When InSc₂N₃ (P3̄m1) ((0001) in-plane biaxial strain of +1.2%) is calculated with PBE (remark: without LO-TO splitting), the top optical phonon is 590 cm-1.

We ran r2SCAN on Mg2SnSe3 (Immm) and found that its lowest optical phonon at the zone centre (negative if imaginary) is 63.03 cm⁻¹.

When hexagonal TaB₂ (at p = 4 GPa) is calculated with PBEsol, the density of states within about 0.2 eV of the Fermi level is 0.329 states/eV per atom and the mean Fermi velocity is 8.935 10⁵ m/s.

We ran PBEsol on Co2P (Pnma) (-0.75% uniaxial strain along [001]) and found that its volume is 10.2 Å³/atom. In experiments on unstrained Co2P (Pnma), the volume is 10.92 Å³/atom (diffraction).

We ran HSE06@PBE on antifluorite Na₂Se (uniaxial strain ∥ [001]: -1%) and found that its calculated smallest direct gap is 2.854 eV.

When Al₂Pt₄RuMn (R3̄m) is calculated with PET-OMat-S (machine-learned potential) (remark: without LO-TO splitting), the top optical phonon is 293 cm-1.

We ran PBE on ZrTiMo2Si4 (Pmm2) (+2% uniaxial strain along [001]) and found that its calculated band gap is 0.00 eV.

We ran GFN1-xTB (tight binding) on Ge₂Si (P3m1) (uniaxial strain ∥ [112̄0]: +1%) and found that its energy relative to the unstrained cell is 0.717 meV/atom and its uniaxial stress, positive in tension is 0.966 GPa.

When TiNaS₂ (R3̄m) is calculated with PBE, the density of states within about 0.2 eV of the Fermi level is 0.605 states/eV per atom and the mean Fermi velocity is 3.156 10⁵ m/s.

We ran r2SCAN on ordered GeSe₀.₅Te₀.₅ (P4/mmm) and found that its lowest optical phonon at the zone centre (negative if imaginary) is -128.3 cm⁻¹.

We ran LDA on pyrophanite (TiMnO₃) (remark: not the ground state) and found that its net moment is 1.00 μB/atom.

When Al₃As₂Sb (P3m1) (uniaxial strain ∥ [11̄00]: +0.75%) is calculated with PBEsol, the lattice constant a is 4.140 Å, the lattice constant c is 20.36 Å, the density is 3.895 g/cm³, the mean distance to the nearest neighbour is 2.506 Å, the shortest distance from As to its first shell of neighbours is 2.470 Å and the longest distance from As to its first shell of neighbours is 2.511 Å.

When MgS (Fm3̄m) (lattice parameters set to MgSe values) is calculated with PBE, the mean electronic relative permittivity is 5.505, the long-wavelength refractive index (mean over directions) is 2.346 and the birefringence (extraordinary less ordinary index) is 0.000. Measurements on unstrained MgS (Fm-3m) find a refractive index of 2.268 (at 589 nm, 298 K). Measurements on unstrained MgS (rock salt, Fm-3m) find an electronic permittivity of 5.1.

We ran PET-OMat-S (machine-learned potential) on YSc₂N₃ (P3̄m1) and found that its volume is 12.6 Å³/atom.

When GaIr (Pm3̄m) (lattice parameters set to CoGa values) is calculated with PBE, the mean distance to the nearest neighbour is 2.503 Å and the mean distance from the Ir site to its 8 nearest neighbours is 2.503 Å.

When NiCo₂Si₆ (Fmmm) is calculated with PBE, the lattice constant a is 5.380 Å, the lattice constant b is 5.382 Å, the lattice constant c is 16.18 Å, the density is 4.891 g/cm³ and the mean distance to the nearest neighbour is 2.319 Å.

When Sn₃Eu (Pm3̄m) is calculated with r2SCAN (remark: not the ground state), the lowest optical phonon at the zone centre (negative if imaginary) is -25.62 cm⁻¹.

When NiSnSe (P213) (-3% biaxial strain in the (111) plane) is calculated with PBE, the lattice constant a is 6.045 Å, the density is 7.727 g/cm³, the mean distance to the nearest neighbour is 2.452 Å, the shortest distance from Ni to its first shell of neighbours is 2.376 Å, the longest distance from Ni to its first shell of neighbours is 2.613 Å and the strain normal to the (111) plane is 2.692 %.

When Sn5CdO6 (P4mm) is calculated with r²SCAN+D3(BJ), the density is 6.484 g/cm³, the mean distance to the nearest neighbour is 2.203 Å, the lattice constant a is 3.821 Å, the lattice constant c is 14.07 Å and the mean distance from the Cd site to its 4 nearest neighbours is 2.202 Å.

When FeCrSTe (P3m1) is calculated with SevenNet-l3i5 (machine-learned potential) (remark: doubtful: it relaxed to a cell whose proportions differ from the given one's by over 8%), the elastic constant C44 is 36.17 GPa, the Poisson's ratio (Hill average) is 0.247, the longitudinal speed of sound in a polycrystal is 3.660 km/s, the transverse speed of sound in a polycrystal is 2.121 km/s and the elastic Debye temperature is 279.1 K.

When rocksalt PbS ((001) in-plane biaxial strain of -0.75%) is calculated with WC, the calculated smallest direct gap is 0.323 eV. Experiment gives unstrained PbS (rocksalt, Fm-3m) a smallest direct gap of 0.41 eV (300 K, direct).

When Li₄Fe₄As₃Bi (P4mm) is calculated with PBE, the calculated band gap is 0.00 eV.

When Cu₂Mg (I4/mmm) (uniaxial strain ∥ [100]: +1.5%) is calculated with r²SCAN+rVV10, the density of states within about 0.2 eV of the Fermi level is 0.308 states/eV per atom and the mean Fermi velocity is 10.86 10⁵ m/s.

We ran vdW-DF-C09 on CdGeI4 (Pm) (-2.25% uniaxial strain along [010], other dimensions held) and found that its calculated band gap is 1.66 eV.